Computed values

* VSe (vanadium monoselenide) [P63/mmc]: HSE (remark: not the ground state; doubtful) theoretical band gap 1.2 eV
* double perovskite Cs2ScAgBr6: HSE theoretical band gap 4.2 eV
* LaScO3 (lanthanum scandate) [Imma], on the lattice of LaYO3: HSE theoretical band gap 5.2 eV [experimental value: unstrained LaScO3 (Pnma): band gap = 6.0 eV (onset of optical conductivity)]
* PdNb2O6 [C2/m]: HSE (remark: doubtful: a missing or small moment may come from starting with too little spin, or none) theoretical band gap 2.0 eV
* BaTiP2 [R-3m]: WC theoretical band gap 0.0 eV
* Ti2TaSi3 [Cmmm]: PBEsol+DMFT theoretical band gap 0.0 eV
* C12H14MnN4O14 [P-1]: PBE0-1/3 theoretical band gap 2.2 eV
* Hg8SeTe7 [Fmm2], on the lattice of Cd8SeTe7: PBEsol+D3 theoretical band gap 0.0 eV